Crystal, Space group, System, Theory, Volume [Å³/atom], observed
Sc2InSe, No. 166, [11-20] axis strained uniaxially by -1.5%, PET-OMat-S (machine-learned potential), 22.6, -
PbMgSe2, Cm, -, PBEsol, 24.4, -
LuNiGa5, No. 123, under biaxial strain of +4.5% in the (001) plane, HSE12s, 18.1, -
In2Si2O7, C2/m, at 10 GPa, MACE-MPA-0+D3(BJ) (machine-learned potential), 11.5, "In2Si2O7 (C2/m) at ambient pressure: volume = 11.89 Å³/atom (300 K, diffraction)"
Ca5Cd, No. 12, -, PET-OMat-S (machine-learned potential), 37.8, -
Ca5Ga4Ge, No. 123, -, HSE06, 24.7, -
Ti2CoCuAl4, No. 166, under biaxial strain of -1% in the (11-20) plane, PBEsol, 13.8, -
LiHg2TlS4, No. 121, -, LDA, 23.6, -
CH3F, No. 14, -, rVV10, 8.8, -
Y4Pd3Pt, No. 123, -, r²SCAN, 21.3, -
Mg4Mo3WN8, Imm2, -1% biaxial strain in the (001) plane, PBEsol, 9.4, -
InAl2As3, No. 44, [001] axis strained uniaxially by +2%, r²SCAN, 24.7, -
nickeline (NiAs), P63/mmc, -, PBEsol, 13.9, volume = 14.07 Å³/atom (diffraction)
FeCoNi4, No. 47, -, PBEsol, 10.5, -
HfTa, Pm-3m, -1.5% biaxial strain in the (001) plane, r²SCAN, 20.0, -
NbNi7, No. 225, -, PBEsol, 11.2, -
InAlTe2, Cm, -1.5% uniaxial strain along [100], r²SCAN, 32.7, -
LuAgS2, No. 109, at 3 GPa, r²SCAN, 20.2, -
Sc5Ir4Ga, No. 123, -, PET-OMat-S (machine-learned potential), 17.2, -
Hf2MnIr2NiAl2, No. 115, -, PET-OMat-S (machine-learned potential), 15.0, -
LaYSn2Sb2O12, No. 157, under biaxial strain of +1.5% in the (0001) plane, r²SCAN, 14.0, -
GaAs, P63/mmc, -, BLYP, 22.1, GaAs (F-43m): volume = 22.59 Å³/atom (diffraction)
VCoGe2, P4/nmm, -, SevenNet-l3i5 (machine-learned potential), 14.1, -
orthorhombic InVO4, -, at 5 GPa, PBEsol, 12.7, InVO4 (Cmcm) at ambient pressure: volume = 13.53 Å³/atom (diffraction)